Simulation summary

Mn<sub>3</sub>Al<sub>2</sub>Si<sub>3</sub>O<sub>12</sub> garnet | SCAN | cell volume per atom: 9.7 A^3/atom [experiment: volume 9.79 Å³/atom (261 K, diffraction)]
Ge | HSE06+D3 | bulk modulus B<sub>0</sub>: 79 GPa [experiment: bulk modulus 77 GPa (experimental reference value)]
InPS<sub>4</sub> [I-4, #82] | hybrid DFT (HSE06) | theoretical minimum direct band gap: 3.70 eV [experiment: band gap 3.44 eV]
Ru₂CeSi₂ [I4/mmm] | OFR2 | rigidity modulus μ of the isotropic aggregate: 80.0 GPa | orientation-averaged Young's modulus: 205 GPa | isotropic transverse contraction ratio: 0.281 | single-crystal elastic constant C11: 266 GPa | single-crystal elastic constant C12: 150 GPa | single-crystal elastic constant C13: 90.1 GPa [experiment: C11 214.5 GPa (tetragonal ThCr2Si2-type, 300 K, elastic constants reported in earlier work), C12 67 GPa (tetragonal ThCr2Si2-type, 300 K, elastic constants reported in earlier work), C13 80.6 GPa (tetragonal ThCr2Si2-type, 300 K, elastic constants reported in earlier work)]
orthorhombic Mo<sub>2</sub>C | DFT-PBEsol | unit-cell edge length a: 4.705 Å | cell length b: 6.009 Å | unit cell dimension c: 5.177 Å [experiment: a = 4.737, b = 6.032, c = 5.202 Å (powder XRD, on the paper's own axes)]
vacancy-ordered double perovskite Rb2TeBr6 [Fm-3m], on the r2SCAN+rVV10 structure | PBEsol-1/2 | theoretical minimum direct band gap: 2.98 eV
Pb<sub>3</sub>BiV<sub>3</sub>O<sub>12</sub> [Cc, #9], geometry: r2SCAN | HSE06 with spin-orbit coupling | theoretical minimum direct band gap: 3.54 eV
scheelite-type PbWO<sub>4</sub> [I4<sub>1</sub>/a, #88], geometry: r2SCAN | evGW0 | theoretical band gap: 5.33 eV [experiment: band gap 3.9 eV (scheelite)]
WOCl<sub>4</sub> [I4, #79] | PBEsol, harmonic, on the crystal relaxed again in that (remark: relaxed again to a volume 9% larger than its ground state's) | highest Γ phonon frequency (with NAC): 884 cm⁻¹
pyrochlore Y<sub>2</sub>Ti<sub>2</sub>O<sub>7</sub> | DFT (LDA) | highest Γ phonon frequency (with NAC): 792 cm⁻¹
monoclinic MoO<sub>2</sub> | BEEF-vdW | formation energy: -1.89 eV/atom [experiment: formation enthalpy -588.9 kJ/mol, or -2.035 eV/atom (298 K)]
rock-salt CoO | MS2 | cell volume per atom: 9.5 A^3/atom [experiment: volume 9.65 Å³/atom (diffraction)]
natalyite (NaVSi<sub>2</sub>O<sub>6</sub>) | r²SCAN+rVV10 | rigidity modulus μ of the isotropic aggregate: 75.4 GPa | orientation-averaged Young's modulus: 189 GPa | isotropic transverse contraction ratio: 0.251 | single-crystal elastic constant C11: 237 GPa | single-crystal elastic constant C12: 94.8 GPa | single-crystal elastic constant C13: 57.1 GPa
goslarite (ZnSO<sub>4</sub>·7H<sub>2</sub>O) | BEEF-vdW | unit-cell edge length a: 6.868 Å | cell length b: 12.048 Å | unit cell dimension c: 12.398 Å
CoGa<sub>3</sub> [P4<sub>2</sub>/mnm, #136] | vdW-DF-cx | cell volume per atom: 15.3 A^3/atom [experiment: volume 15.60 Å³/atom (diffraction)]
calcite-type FeCO<sub>3</sub> | DFT-PBEsol | formation energy: -1.20 eV/atom [experiment: formation enthalpy -737 kJ/mol, or -1.528 eV/atom (siderite, 298 K)]
Nb5Si3 [I4/mcm] | r²SCAN+rVV10 | unit-cell edge length a: 6.574 Å | unit cell dimension c: 11.857 Å [experiment: a = 6.57 Å (α, tetragonal)]
calcite-type VBO3 [R-3c] | vdW-DF2 | unit-cell edge length a: 4.705 Å | unit cell dimension c: 14.895 Å [experiment: a = 4.573, c = 14.32 Å (diffraction)]
schafarzikite (FeSb<sub>2</sub>O<sub>4</sub>) | PBE0 | unit-cell edge length a: 8.704 Å | unit cell dimension c: 5.919 Å [experiment: a = 8.612, c = 5.917 Å]
YFe3 [R-3m] | B3LYP | spin moment per Y atom: 0.62 Bohr magnetons | spin moment per Fe atom: 2.85 Bohr magnetons [experiment: ordered moment 1.77 μB (polycrystal, for Fe, 2 K, mean over Fe sites)]
iseite (Mn<sub>2</sub>Mo<sub>3</sub>O<sub>8</sub>) | vdW-DF3-opt2 | unit-cell edge length a: 5.793 Å | unit cell dimension c: 10.113 Å [experiment: a = 5.797 Å (Zn2Mo3O8 type, hexagonal)]
double perovskite Cs2NaFeCl6 [Fm-3m] | DFT-PBE | formation energy: -1.53 eV/atom
YNi<sub>2</sub>B<sub>2</sub>C [I4/mmm, #139] | r²SCAN0 | rigidity modulus μ of the isotropic aggregate: 81.5 GPa | orientation-averaged Young's modulus: 215 GPa | isotropic transverse contraction ratio: 0.321 | single-crystal elastic constant C11: 308 GPa | single-crystal elastic constant C12: 153 GPa | single-crystal elastic constant C13: 158 GPa [experiment: C11 294 GPa (single crystal, 300 K, resonant ultrasound spectroscopy), C12 145 GPa (300 K, time of flight), C13 125 GPa (300 K, ultrasound)]
L12 ZrRh<sub>3</sub> [Pm-3m, #221] | PBE0 | cell volume per atom: 15.0 A^3/atom [experiment: volume 15.06 Å³/atom (diffraction)]